SmVO3 in Pnma by r2SCAN+U -> maximum phonon wavenumber 702 cm^-1, ⟨ω_ph⟩ 341 cm^-1, θ_D (from mean phonon frequency) 654 K, width of the largest phonon bandgap 90 cm^-1, vibrational energy at 0 K 63.4 meV per atom, c_V(298 K) 0.392 J g⁻¹ K⁻¹
In2(N2H6)F8·2H2O in P-1 by r2SCAN+rVV10 -> maximum phonon wavenumber 3333 cm^-1, frequency of the highest longitudinal optical (LO) mode at the Γ point 3333 cm^-1, ⟨ω_ph⟩ 927 cm^-1, θ_D (from mean phonon frequency) 1779 K, width of the largest phonon bandgap 1070 cm^-1, vibrational energy at 0 K 172.5 meV per atom
Sr2MnN3 in P-1 by r2SCAN -> maximum phonon wavenumber 838 cm^-1, ⟨ω_ph⟩ 326 cm^-1, θ_D (from mean phonon frequency) 626 K, width of the largest phonon bandgap 76 cm^-1, vibrational energy at 0 K 60.7 meV per atom, c_V(298 K) 0.435 J g⁻¹ K⁻¹
anti-ThCr2Si2-type BiGd2O2 by r2SCAN (remark: may be too low, without LO-TO splitting) -> maximum phonon wavenumber 583 cm^-1
ZnPtSc in Cmcm by r2SCAN -> maximum phonon wavenumber 254 cm^-1, ⟨ω_ph⟩ 149 cm^-1, θ_D (from mean phonon frequency) 287 K, width of the largest phonon bandgap 16 cm^-1, vibrational energy at 0 K 27.8 meV per atom, c_V(298 K) 0.233 J g⁻¹ K⁻¹
Sr2Bi2O5 in P21/c by r2SCAN -> maximum phonon wavenumber 640 cm^-1, frequency of the highest longitudinal optical (LO) mode at the Γ point 640 cm^-1, ⟨ω_ph⟩ 243 cm^-1, θ_D (from mean phonon frequency) 466 K, width of the largest phonon bandgap 30 cm^-1, vibrational energy at 0 K 45.1 meV per atom
MgZnSn2As4 in I-4 by r2SCAN+rVV10 -> maximum phonon wavenumber 319 cm^-1, frequency of the highest longitudinal optical (LO) mode at the Γ point 319 cm^-1, ⟨ω_ph⟩ 167 cm^-1, θ_D (from mean phonon frequency) 320 K, width of the largest phonon bandgap 52 cm^-1, vibrational energy at 0 K 31.0 meV per atom
Fe3B2 in P4/mbm by r2SCAN -> maximum phonon wavenumber 739 cm^-1, ⟨ω_ph⟩ 364 cm^-1, θ_D (from mean phonon frequency) 698 K, width of the largest phonon bandgap 151 cm^-1, vibrational energy at 0 K 67.6 meV per atom, c_V(298 K) 0.505 J g⁻¹ K⁻¹
ordered Ba0.75Sr0.25MgF4 in Cm by r2SCAN -> maximum phonon wavenumber 577 cm^-1, frequency of the highest longitudinal optical (LO) mode at the Γ point 577 cm^-1, ⟨ω_ph⟩ 256 cm^-1, θ_D (from mean phonon frequency) 491 K, width of the largest phonon bandgap 0 cm^-1, vibrational energy at 0 K 47.6 meV per atom
α-LaS2 in P21/c by r2SCAN -> maximum phonon wavenumber 421 cm^-1, ⟨ω_ph⟩ 186 cm^-1, θ_D (from mean phonon frequency) 356 K, width of the largest phonon bandgap 107 cm^-1, vibrational energy at 0 K 34.5 meV per atom, c_V(298 K) 0.341 J g⁻¹ K⁻¹
HfTaMoO6 in P-31c by r2SCAN+U -> maximum phonon wavenumber 753 cm^-1, ⟨ω_ph⟩ 367 cm^-1, θ_D (from mean phonon frequency) 704 K, width of the largest phonon bandgap 40 cm^-1, vibrational energy at 0 K 68.3 meV per atom, c_V(298 K) 0.307 J g⁻¹ K⁻¹
Fe2MgO4 in Cmcm by r2SCAN+U -> maximum phonon wavenumber 687 cm^-1, ⟨ω_ph⟩ 354 cm^-1, θ_D (from mean phonon frequency) 679 K, width of the largest phonon bandgap 0 cm^-1, vibrational energy at 0 K 65.8 meV per atom, c_V(298 K) 0.676 J g⁻¹ K⁻¹
TiAlY3S7 in P6_3 by r2SCAN (remark: may be too low, without LO-TO splitting) -> maximum phonon wavenumber 484 cm^-1
TaMnCa2O6 in P2_1/m by r2SCAN+U -> maximum phonon wavenumber 878 cm^-1, ⟨ω_ph⟩ 338 cm^-1, θ_D (from mean phonon frequency) 649 K, width of the largest phonon bandgap 31 cm^-1, vibrational energy at 0 K 62.9 meV per atom, c_V(298 K) 0.476 J g⁻¹ K⁻¹
Ag5MgSbO6 in P-31c by r2SCAN -> maximum phonon wavenumber 654 cm^-1, ⟨ω_ph⟩ 280 cm^-1, θ_D (from mean phonon frequency) 537 K, width of the largest phonon bandgap 17 cm^-1, vibrational energy at 0 K 52.0 meV per atom, c_V(298 K) 0.345 J g⁻¹ K⁻¹
WCr2BiO8 in Cmmm by r2SCAN+U (remark: has imaginary modes; may be too low, without LO-TO splitting) -> maximum phonon wavenumber 850 cm^-1
RuScSi in P-62m by r2SCAN -> maximum phonon wavenumber 445 cm^-1, ⟨ω_ph⟩ 250 cm^-1, θ_D (from mean phonon frequency) 480 K, width of the largest phonon bandgap 0 cm^-1, vibrational energy at 0 K 46.6 meV per atom, c_V(298 K) 0.376 J g⁻¹ K⁻¹; vs observed: RuScSi (orthorhombic Co2P-type (TiNiSi-type), Pnma): Debye temperature = 388 K (calorimetric, low-temperature specific heat)
alpha-GeTe in R3m by r2SCAN+rVV10 -> maximum phonon wavenumber 186 cm^-1, frequency of the highest longitudinal optical (LO) mode at the Γ point 168 cm^-1, ⟨ω_ph⟩ 105 cm^-1, θ_D (from mean phonon frequency) 201 K, width of the largest phonon bandgap 0 cm^-1, vibrational energy at 0 K 19.5 meV per atom; vs observed: Debye temperature = 205 K (trigonal, distorted NaCl, calorimetric, three-dimensional Debye fit, 50 K to room temperature)
Ga2SeS2 in I41md by r2SCAN+rVV10 -> maximum phonon wavenumber 402 cm^-1, ⟨ω_ph⟩ 209 cm^-1, θ_D (from mean phonon frequency) 402 K, width of the largest phonon bandgap 13 cm^-1, vibrational energy at 0 K 38.9 meV per atom, c_V(298 K) 0.398 J g⁻¹ K⁻¹
MgGeF6 in R-3 by r2SCAN -> maximum phonon wavenumber 715 cm^-1, frequency of the highest longitudinal optical (LO) mode at the Γ point 715 cm^-1, ⟨ω_ph⟩ 339 cm^-1, θ_D (from mean phonon frequency) 651 K, width of the largest phonon bandgap 31 cm^-1, vibrational energy at 0 K 63.1 meV per atom
ordered AgGa0.5Al0.5S2 in I-4 by r2SCAN -> maximum phonon wavenumber 464 cm^-1, frequency of the highest longitudinal optical (LO) mode at the Γ point 464 cm^-1, ⟨ω_ph⟩ 212 cm^-1, θ_D (from mean phonon frequency) 407 K, width of the largest phonon bandgap 43 cm^-1, vibrational energy at 0 K 39.5 meV per atom
PdS2 in C2/m by r2SCAN+rVV10 (remark: may be too low, without LO-TO splitting) -> maximum phonon wavenumber 463 cm^-1
CeMgNi4 in F-43m by r2SCAN (remark: may be too low, without LO-TO splitting) -> maximum phonon wavenumber 308 cm^-1
Cu2Ca4BaN4 in P4/ncc by r2SCAN -> maximum phonon wavenumber 679 cm^-1, frequency of the highest longitudinal optical (LO) mode at the Γ point 679 cm^-1, ⟨ω_ph⟩ 263 cm^-1, θ_D (from mean phonon frequency) 505 K, width of the largest phonon bandgap 113 cm^-1, vibrational energy at 0 K 48.9 meV per atom